First-principles data

- tetragonal WRu₃Al₂ (space group No. 123): DFT (PBEsol) atomic volume 13.7 Å3/atom
- rhombohedral zirconium(IV) selenide (space group No. 166): rev-vdW-DF2 atomic volume 26.0 Å3/atom
- monoclinic Ni₆Ag₂SnPb₁₁ (space group No. 6): r2SCAN meta-GGA atomic volume 22.4 Å3/atom
- Sr3Mg3CdLa (space group I4mm): r2SCAN meta-GGA atomic volume 34.5 Å3/atom
- cubic Ti₆CSb₂ (space group No. 225): DFT (PBEsol) atomic volume 15.7 Å3/atom
- Ba2ScO4 (space group I4/mmm): r²SCAN+rVV10 atomic volume 16.3 Å3/atom
- Li2CuTaTe4 (space group P-42m): HSE06 hybrid DFT atomic volume 32.9 Å3/atom
- tetragonal Au₅Ag₄Ge (space group No. 123): r2SCAN meta-GGA atomic volume 17.5 Å3/atom
- monoclinic HgC₄N₂H₄Br₂ (space group No. 12): SevenNet-0 (machine-learned potential) (remark: doubtful: it relaxed to a cell whose proportions differ from the given one's by over 8%) atomic volume 18.2 Å3/atom [lab value: volume 14.24 Å³/atom (100 K, diffraction)]
- monoclinic NiPd₅C₂ (space group No. 5): r2SCAN meta-GGA atomic volume 12.6 Å3/atom
- Ni3Cu (space group Imm2): DFT (PBEsol) atomic volume 10.6 Å3/atom
- monoclinic V₄W₃ (space group No. 12): PET-MAD-S 1.6 (machine-learned potential) atomic volume 14.5 Å3/atom
- monoclinic HfZr₃GaSi (space group No. 5): DFT (PBEsol) atomic volume 19.1 Å3/atom
- RuCo2GeSi2 (space group P4mm): DFT (PBEsol) atomic volume 11.6 Å3/atom
- monoclinic scandium sesquitelluride (space group No. 11): HSE06 hybrid DFT atomic volume 30.4 Å3/atom [lab value: Sc2Te3 (Fddd): volume 29.41 Å³/atom (298 K, diffraction)]
- monoclinic MgCu₅ (space group No. 12): DFT (PBEsol) atomic volume 12.3 Å3/atom
- monoclinic Pd₈SbTe₂ (space group No. 12): PET-OMat-S (machine-learned potential) atomic volume 17.5 Å3/atom
- tetragonal ordered Ta₀.₂₅Nb₀.₇₅W (space group No. 107): PET-OMat-S (machine-learned potential) atomic volume 17.1 Å3/atom
- monoclinic CrPd₃Au (space group No. 15): MACE-MPA-0 (machine-learned potential) (remark: not the ground state) atomic volume 15.8 Å3/atom
- YSc2Hf3Ir6 (space group Immm): MACE-MPA-0 (machine-learned potential) atomic volume 17.8 Å3/atom
- orthorhombic CaZnIn₄ (space group No. 63): DFT (PBEsol) atomic volume 24.0 Å3/atom
- tetragonal SrCuCrAs₂ (space group No. 119): r2SCAN meta-GGA atomic volume 20.5 Å3/atom
- monoclinic Tl₂Cu₂HfSe₄ (space group No. 12): HSE06 hybrid DFT atomic volume 23.9 Å3/atom
- monoclinic Pt₃Ni₇ (space group No. 12): PET-OMat-S (machine-learned potential) atomic volume 12.4 Å3/atom
- rhombohedral LiVSe₂ (space group No. 160): DFT (PBEsol) atomic volume 16.4 Å3/atom
- cubic Al₅S₈ (space group No. 216): DFT (PBEsol) atomic volume 18.2 Å3/atom
- tetragonal BaAg₂GaSn (space group No. 129): DFT (PBEsol) atomic volume 24.2 Å3/atom
- tetragonal SrLa₄Se₅ (space group No. 139): DFT (PBEsol) atomic volume 27.6 Å3/atom
- trigonal La₂PbI₂ (space group No. 164): rVV10 atomic volume 41.1 Å3/atom
- orthorhombic W₂Cu₃Pt₉Ni₂ (space group No. 42): EAM (force field) atomic volume 14.0 Å3/atom
- Zr3Al2O (space group P4132): DFT (PBEsol) atomic volume 16.3 Å3/atom
- SrNiIn (space group Pnma): SevenNet-l3i5 (machine-learned potential) atomic volume 23.9 Å3/atom